DFT results

With LDA, we obtain for Co5Pd in Cm (spins ferromagnetic) a net moment of 1.39 μB per atom.
Calculations on hexagonal Cr4AlPbC2 in P-6m2 with LDA yield a net moment of 0.30 μB per atom.
When unstrained ZnCr2S4 (Fd-3m) is measured, the saturation moment per atom is 0.8571 μB (single crystal, in a saturating field, 1.5 K, pulsed-field magnetisation). With WC, we obtain for spinel zinc thiochromite (-0.5% uniaxial strain along [001]) a net moment of 0.86 μB per atom.
Calculations on hexagonal CsRb2Fe3F9 in P63/mmc with r2SCAN yield a net moment of 0.00 μB per atom.